1. rhombohedral MnFeTi2O6 (No. 146): r²SCAN (remark: not the ground state) maximum local spin moment 4.422 μ_B
2. cubic caesium hexachloromolybdate(IV) (Cs2MoCl6) (No. 225): HSE03 maximum local spin moment 1.778 μ_B
3. CdCl2-type cobaltous chloride, -0.75% biaxial strain in the (0001) plane: LDA maximum local spin moment 2.400 μ_B [measured: unstrained CoCl2 (rhombohedral, R-3m): ordered moment = 3.1 μB (for Co, neutron diffraction)]
4. tetragonal manganese(IV) oxide (MnO2) (No. 102), +1% uniaxial strain along [110], other dimensions held: mBJ maximum local spin moment 2.521 μ_B [measured: unstrained MnO2 (rutile, P42/mnm): ordered moment = 2.34 μB (for Mn, neutron scattering)]